DFT results

Within WC, In2AlP2As [P3m1, no. 156] is found to have a conduction-band effective mass of 0.06 m0.
Within DFT (PBE), monoclinic Ni4B3 is found to have a cell volume per atom of 8.6 A^3/atom. When it is measured, the volume is 8.52 Å³/atom (diffraction).